Calculated properties

NbSi (space group #221) was studied in hybrid DFT (HSE06) (remark: doubtful: it includes the strain energy of another functional's geometry), where its heat of formation equals -0.18 eV per atom.
Within DFT (r2SCAN), ZrTaRu (space group #107) is found to have an ab-plane electron-phonon resistivity at 300 K of 6.832 μΩ·cm, a phonon contribution to the c-axis resistivity at 300 K of 16.37 μΩ·cm, a λe-ph of 0.176 and an electron mean free path at 300 K of 18.77 nm.
Bi2S3 (space group R-3c) (+0.8% uniaxial strain along [0001]) was studied in hybrid DFT (HSE06), where its calculated band gap equals 1.69 eV. In experiments on unstrained Bi2S3 (phase not stated), the band gap is 1.3 eV (direct, approximate).
Within DFT (PBEsol), MnZnSn2O6 (space group #146) is found to have a density of states within about 0.2 eV of the Fermi energy of 0.234 states/eV per atom, a spin polarization near the Fermi level of 96.56 %, a G_Hill of 41.70 GPa, a Young's modulus (Voigt–Reuss–Hill average) of 114.9 GPa, an elastic constant C11 of 279.8 GPa and an elastic constant C12 of 151.2 GPa.
Within r²SCAN+rVV10, TiS2 (space group Pa-3) is found to have a volume per atom of 17.8 Å³/atom. Experiment gives TiS2 (C2/m) a volume of 39.12 Å³/atom (diffraction).
Within DFT (LDA), CdSiP2 (cadmium silicon phosphide) (space group #122) (+2% (100) biaxial strain) is found to have an energy relative to the unstrained structure of 5.854 meV/atom and a mean in-plane normal stress in the tension-positive convention of 2.314 GPa.
ordered Cd0.5Zn0.5S (space group #160) was studied in DFT (r2SCAN), where its lowest Γ-point phonon frequency excluding acoustic modes (imaginary reported as negative) equals 34.11 cm^-1 and its lattice contribution to the thermal conductivity normal to the c axis at 300 K equals 7.818 W/(m·K).
In2AlBP4 (space group #38) was studied in DFT (LDA) (remark: doubtful: it includes the strain energy of another functional's geometry), where its heat of formation equals -0.13 eV per atom.
Ti2TaW3 (space group #156) was studied in DFT (PBEsol) (remark: without LO-TO splitting), where its top zone-centre optical mode equals 292 cm^-1.
AlZrTa (space group #67) was studied in DFT (LDA) (remark: doubtful: it includes the strain energy of another functional's geometry), where its heat of formation equals -0.05 eV per atom.
HgZn3S4 (space group Cm) was studied in DFT (r2SCAN), where its heat of formation equals -0.78 eV per atom.
Within DFT (PBEsol), Ti2WCu (space group #225) is found to have a heat of formation of -0.04 eV per atom.
Within DFT (PBEsol), Sr2PdZn (space group #160) is found to have a heat of formation of -0.44 eV per atom.
Within hybrid DFT (HSE06), ordered Ga0.25Al0.75P0.75Sb0.25 (space group #8) (under 1 GPa) is found to have a unit-cell edge length a of 14.74 Å, a b-axis lattice constant of 3.967 Å, a unit-cell parameter c of 6.863 Å, a density ρ of 3.414 g/cc, a mean distance to the closest neighbouring atom of 2.398 Å and a min. Ga–1NN distance of 2.419 Å.
K2NiF4-type barium orthostannate (+0.8% (001) biaxial strain) was studied in rev-vdW-DF2, where its energy relative to the unstrained structure equals 1.080 meV/atom and its mean in-plane normal stress in the tension-positive convention equals 1.512 GPa.
Within hybrid DFT (HSE06), LaYCN2O2 (space group #156) is found to have a unit-cell edge length a of 3.855 Å, a unit-cell parameter c of 8.277 Å, a density ρ of 4.674 g/cc, a mean distance to the closest neighbouring atom of 1.827 Å, a min. N–1NN distance of 1.222 Å and a maximum distance from N to its first-shell neighbors of 1.225 Å.
Within vdW-DF, ZnAlInO4 (space group #74) is found to have a volume per atom of 12.0 Å³/atom.
Within r²SCAN+rVV10, Co2HfSi2 (space group #139) (-0.75% (100) biaxial strain) is found to have a volume per atom of 12.9 Å³/atom.
Within hybrid DFT (HSE06), Au4Ga3 (space group #139) (with the lattice vectors of Au4Al3) is found to have a density of states within about 0.2 eV of the Fermi energy of 0.191 states/eV per atom.
Within hybrid DFT (HSE06), BaSrMgAs2 (space group #8) is found to have a calculated band gap of 1.62 eV.
Within hybrid DFT (HSE06), MgTlO6I (space group #149) (under 8 GPa) is found to have a calculated band gap of 2.46 eV.
Within LDA+U, RuCoPbO6 (space group #149) is found to have a magnetic moment of 0.09 μB/atom.
Within r²SCAN+SOC, V2NbCN2 (space group Imm2) is found to have a heat of formation of -0.88 eV per atom.
Within TASK, AlSb (space group F-43m) (-1.5% biaxial strain in the (110) plane) is found to have a calculated band gap of 1.84 eV. When unstrained AlSb (zincblende, F-43m) is measured, the band gap is 1.62 eV.